DFT results

PBEsol0 run on PdGeSe₃ in No. 12 finished: calculated widest gap in the density of states around E_F = 2.216 eV, calculated HOMO-LUMO gap = 2.216 eV
HSE06 hybrid DFT run on MnVP2O8F2 in P-1, neutral O vacancy (site 1 of 4), 28-atom cell finished: calculated widest gap in the density of states around E_F = 3.034 eV, calculated HOMO-LUMO gap = 3.034 eV, total spin magnetic moment of the cell = 10 Bohr magnetons, maximum spin magnetic moment on a single atom = 3.451 Bohr magnetons
DSH+SOC run on Hg₂InAlCl₄ in No. 8 finished: calculated widest gap in the density of states around E_F = 1.681 eV, calculated HOMO-LUMO gap = 1.681 eV
DFT-LDA run on antifluorite Na₂Se, P incorporated on the Se sublattice (P_Se), 1 out of 8 finished: calculated widest gap in the density of states around E_F = 1.226 eV, calculated HOMO-LUMO gap = 0.000 eV
HSE06 hybrid DFT run on Ba₂ZrTiO₆ in No. 99, neutral Zr self-interstitial (Zrᵢ), 30-atom supercell finished: calculated widest gap in the density of states around E_F = 2.611 eV, calculated HOMO-LUMO gap = 0.578 eV, total spin magnetic moment of the cell = 2 Bohr magnetons, maximum spin magnetic moment on a single atom = 0.704 Bohr magnetons [lab value: undoped Ba2ZrTiO6 (alloy, Pm-3m): band gap 3.3 eV (diffuse reflectance)]
GW (G₀W₀@r2SCAN) run on Zn₃Ta₂O₈ in No. 15 finished: calculated widest gap in the density of states around E_F = 5.481 eV, calculated HOMO-LUMO gap = 5.481 eV [lab value: band gap 4.5 eV (powder, UV-Vis diffuse reflectance)]
DFT-LDA run on In₂GaSe₃ in No. 12, neutral In vacancy (V_In) (next to 1 In and 3 Se), 36-atom supercell finished: calculated widest gap in the density of states around E_F = 0.328 eV, calculated HOMO-LUMO gap = 0.130 eV
r2SCAN meta-GGA run on 1T-PtS₂, Co incorporated on the Pt sublattice (Co_Pt), 16.7% Co substitution finished: calculated widest gap in the density of states around E_F = 0.371 eV, calculated HOMO-LUMO gap = 0.000 eV [lab value: undoped PtS2 (P-3m1): band gap 0.95 eV (layer-type structure)]
HSE06 hybrid DFT run on ordered AlAs₀.₅Sb₀.₅ in No. 26 finished: calculated widest gap in the density of states around E_F = 1.567 eV, calculated HOMO-LUMO gap = 1.567 eV
HSE06 hybrid DFT run on Cd6SSe5 in P31m, neutral Se vacancy (site 2 of 2), 36-atom cell finished: calculated widest gap in the density of states around E_F = 1.909 eV, calculated HOMO-LUMO gap = 1.909 eV
rev-vdW-DF2 run on MgZn₂O₃ in No. 156 finished: calculated widest gap in the density of states around E_F = 1.259 eV, calculated HOMO-LUMO gap = 1.259 eV [lab value: MgZn2O3 (alloy, P63mc): band gap 3.99 eV (film, optical transmission)]
HSE06 hybrid DFT run on B-Nb2O5 in C2/c, Pb substituting for Nb, 1 in 8 (remark: doubtful) finished: calculated widest gap in the density of states around E_F = 1.851 eV [lab value: undoped Nb2O5 (phase not stated): band gap 3.4 eV (approximate)]
HSE06+D3(BJ) run on Mg₂Al₂Se₅ in No. 164, Zn incorporated on the Al sublattice (Zn_Al), 1 out of 8 finished: calculated widest gap in the density of states around E_F = 2.370 eV, calculated HOMO-LUMO gap = 0.000 eV
r2SCAN+SOC run on Li₄OsH₆ in No. 167, Co incorporated on the Os sublattice (Co_Os), 1 out of 4 finished: calculated widest gap in the density of states around E_F = 1.693 eV, calculated HOMO-LUMO gap = 0.000 eV
DFT-LDA run on Ba2SrPbSe4 in P2/m finished: calculated widest gap in the density of states around E_F = 2.190 eV, calculated HOMO-LUMO gap = 2.190 eV
r2SCAN meta-GGA run on M'-YTaO₄, Se incorporated on the O sublattice (Se_O) (4-fold site), 12.5% Se substitution finished: calculated widest gap in the density of states around E_F = 3.373 eV, calculated HOMO-LUMO gap = 3.373 eV [lab value: YTaO4 (P2/c): optical gap 5.1 eV (at an unstated temperature, from absorption and luminescence, on a powder)]
vdW-DF2 run on orthorhombic BeSiN₂ in No. 33, Se incorporated on the Be sublattice (Se_Be), 1 out of 8 finished: calculated widest gap in the density of states around E_F = 1.867 eV, calculated HOMO-LUMO gap = 1.867 eV
HSE06 hybrid DFT run on CdIn₂O₄ in No. 141, Hf incorporated on the Cd sublattice (Hf_Cd), 1 out of 4 finished: calculated widest gap in the density of states around E_F = 2.019 eV, calculated HOMO-LUMO gap = 0.000 eV
sX-LDA run on orthorhombic GeS in Pnma finished: calculated widest gap in the density of states around E_F = 1.339 eV, calculated HOMO-LUMO gap = 1.339 eV [lab value: band gap 1.56 eV (orthorhombic layered alpha-GeS, 300 K, optical absorption)]
HSE06 hybrid DFT run on delafossite YCuO₂ in No. 166 finished: calculated widest gap in the density of states around E_F = 3.947 eV, calculated HOMO-LUMO gap = 3.947 eV [lab value: YCuO2 (phase not stated): optical gap 3.5 eV]
r2SCAN meta-GGA run on stannite Cu₂CdGeSe₄ in No. 121, Ru incorporated on the Ge sublattice (Ru_Ge), 1 out of 4 finished: calculated widest gap in the density of states around E_F = 0.250 eV, calculated HOMO-LUMO gap = 0.250 eV [lab value: undoped Cu2CdGeSe4 (tetragonal stannite, I-42m): band gap 1.2 eV (single crystal, 300 K, optical absorption)]
r2SCANh run on SrHfO₃ in No. 167, neutral Sr vacancy (V_Sr), 30-atom supercell (remark: doubtful: the moment doesn't fit the electron count, so bands are partly filled on this k-mesh) finished: calculated widest gap in the density of states around E_F = 4.545 eV, calculated HOMO-LUMO gap = 0.000 eV, total spin magnetic moment of the cell = 1 Bohr magnetons, maximum spin magnetic moment on a single atom = 0.364 Bohr magnetons [lab value: undoped SrHfO3 (cubic perovskite, Pm-3m): band gap 6.1 eV]
DD-r2SCANH run on Ca3WO6 in R-3, S substituting for O (site 2 of 2), 1 in 24 finished: calculated widest gap in the density of states around E_F = 4.924 eV, calculated HOMO-LUMO gap = 4.924 eV [lab value: undoped Ca3WO6 (P21/c): band gap 3.6 eV (powder, diffuse reflectance)]
DD-r2SCANH run on BaSiP₂O₈ in No. 12, Ge incorporated on the Si sublattice (Ge_Si), 1 out of 4 finished: calculated widest gap in the density of states around E_F = 9.381 eV, calculated HOMO-LUMO gap = 9.381 eV